HSEsol predicts that PbHg3Te4 (space group R3m) has a theoretical lowest direct band-gap energy E_dir of 0.522 eV.
HISS predicts that orthorhombic SnH3BrClF (space group Pnma) has a theoretical lowest direct band-gap energy E_dir of 4.798 eV and a directionally averaged hole effective mass (harmonic mean) of 2.889 m_0.
HSE06 hybrid DFT gives rock-salt KBr (space group Fm-3m) a theoretical lowest direct band-gap energy E_dir of 5.545 eV. As measured, KBr (Fm-3m) has a band gap of 7.5 eV.
rev-vdW-DF2 gives CN6O (space group Pnma) (+2.25% biaxial strain in the (001) plane, other dimensions held) a theoretical lowest direct band-gap energy E_dir of 3.562 eV.
DFT-LDA gives rhombohedral Li2HCl (space group R-3m) (+3% biaxial strain in the (0001) plane, other dimensions held) a theoretical lowest direct band-gap energy E_dir of 3.687 eV.
HSE12s gives trigonal Ge3Cl2Br4 (space group P-3m1) a theoretical lowest direct band-gap energy E_dir of 3.094 eV and a median of the optical transition energies of 6.021 eV.
HSE06+D3 predicts that triclinic C14H12N2O4 (space group P-1) (+1.6% biaxial strain in the (001) plane, other dimensions held) has a theoretical lowest direct band-gap energy E_dir of 4.163 eV, a ΔE vs. the undeformed cell of 0.365 meV atom⁻¹ and a mean biaxial stress (tension positive) of 0.792 GPa.
HSE06 hybrid DFT gives tetragonal ZnRb2H4 (space group I4/mmm) a theoretical lowest direct band-gap energy E_dir of 3.271 eV.
MS0 predicts that monoclinic C6H12 (space group P21/c) (at 3 GPa) has a theoretical lowest direct band-gap energy E_dir of 8.016 eV.
DD-PBE0 predicts that beta-GaS (space group P63/mmc) (at 1 GPa) has a theoretical lowest direct band-gap energy E_dir of 2.740 eV. In the lab, GaS (P63/mmc) at ambient pressure shows a smallest direct gap of 2.8 eV (298 K, approximate one-photon absorption edge).
AM05 gives InAl2As2Sb (space group Cm) a theoretical lowest direct band-gap energy E_dir of 0.785 eV.
DFT (PBEsol) predicts that CsPtO6I (space group P312) (remark: doubtful) has a theoretical lowest direct band-gap energy E_dir of 1.999 eV.
HSE06 hybrid DFT predicts that monoclinic LiKTeBr4Cl2 (space group C2) has a theoretical lowest direct band-gap energy E_dir of 3.401 eV.
GFN1-xTB (tight binding) predicts that monoclinic ordered Ge0.875Si0.125 (space group Cm) (+0.75% uniaxial strain along [100]) (remark: doubtful: the gap is so narrow that the bands may be crossed or inverted) has a theoretical lowest direct band-gap energy E_dir of 0.140 eV.
HSE06@PBE predicts that CdS (space group P63mc) has a theoretical lowest direct band-gap energy E_dir of 2.061 eV. When CdS (zincblende, F-43m) is measured, the band gap is 2.4 eV (300 K, direct).
HSE06 hybrid DFT gives monoclinic ordered Mg0.5Hg0.25Zn0.25S (space group Cm) (-1.5% biaxial strain in the (010) plane) a theoretical lowest direct band-gap energy E_dir of 2.538 eV, a median of the optical transition energies of 7.534 eV, a ΔE vs. the undeformed cell of 3.465 meV atom⁻¹ and a mean biaxial stress (tension positive) of -1.560 GPa.
HSE06 hybrid DFT predicts that rhombohedral InAlGa4N6 (space group R3) (-1% biaxial strain in the (11-20) plane) has a theoretical lowest direct band-gap energy E_dir of 3.089 eV, a ΔE vs. the undeformed cell of 2.907 meV atom⁻¹ and a mean biaxial stress (tension positive) of -3.797 GPa.
HSE06 hybrid DFT gives tetragonal InSe (space group I4/mmm) (+1% biaxial strain in the (001) plane, other dimensions held) (remark: doubtful) a theoretical lowest direct band-gap energy E_dir of 1.555 eV. In experiments on unstrained InSe (layered), the smallest direct gap is 1.42 eV (optical).
evGW0@PBEsol predicts that trigonal ordered GaSe0.625S0.375 (space group P3m1) (at 2 GPa) has a theoretical lowest direct band-gap energy E_dir of 2.147 eV.
GW (G0W0 from r2SCAN) gives C6H3Cl3 (space group C2/c) (-0.8% biaxial strain in the (001) plane) a theoretical lowest direct band-gap energy E_dir of 6.383 eV.
HSE06 hybrid DFT predicts that trigonal Y2Se3 (space group P-3m1) has a theoretical lowest direct band-gap energy E_dir of 2.296 eV, an elastic stiffness c11 of 80.52 GPa, an elastic stiffness c12 of 50.65 GPa, an elastic stiffness c13 of 59.39 GPa, an elastic stiffness c33 of 38.89 GPa and an elastic stiffness c44 of 36.33 GPa.
mBJ gives orthorhombic Ca3SiO (space group Imma) (+1% uniaxial strain along [100]) a theoretical lowest direct band-gap energy E_dir of 0.457 eV. When unstrained Ca3SiO (Imma) is measured, the band gap is 0.87 eV (powder, diffuse reflectance).
HSE06@PBE gives cubic SnTl2Cl6 (space group Fm-3m) (-1.5% biaxial strain in the (001) plane) a theoretical lowest direct band-gap energy E_dir of 3.535 eV.
DFT (PBEsol) gives rhombohedral ZrCdO3 (space group R-3c) a theoretical lowest direct band-gap energy E_dir of 2.490 eV.
r2SCAN meta-GGA predicts that trigonal Pb2InLiO6 (space group P-31m) (on the lattice of LiGaPb2O6) has a theoretical lowest direct band-gap energy E_dir of 0.886 eV.
optB88-vdW predicts that triclinic C12H4P2Se2 (space group P-1) has a theoretical lowest direct band-gap energy E_dir of 0.889 eV.
r2SCAN meta-GGA gives trigonal B6NP4As (space group P3m1) (at 5 GPa) a theoretical lowest direct band-gap energy E_dir of 0.494 eV.
r2SCAN meta-GGA predicts that triclinic ordered Ag2Si0.5Ge0.5S3 (space group P1) (+2% uniaxial strain along [100], other dimensions held) has a theoretical lowest direct band-gap energy E_dir of 1.149 eV.
HSE06 hybrid DFT gives rhombohedral CdBaPCl (space group R3m) a theoretical lowest direct band-gap energy E_dir of 1.983 eV.
r2SCAN+D3(BJ) predicts that monoclinic CH5NSe2 (space group Pc) (at 4 GPa) has a theoretical lowest direct band-gap energy E_dir of 0.996 eV.
HSE06 hybrid DFT gives orthorhombic ScCa3NP2 (space group Immm) a theoretical lowest direct band-gap energy E_dir of 1.410 eV.
HSE06 hybrid DFT gives Ba2In2O5 (space group Ima2) a theoretical lowest direct band-gap energy E_dir of 2.196 eV and a median of the optical transition energies of 9.246 eV. As measured, it has an optical gap of 2.94 eV (at an unstated temperature, by diffuse reflectance spectroscopy, on a polycrystal).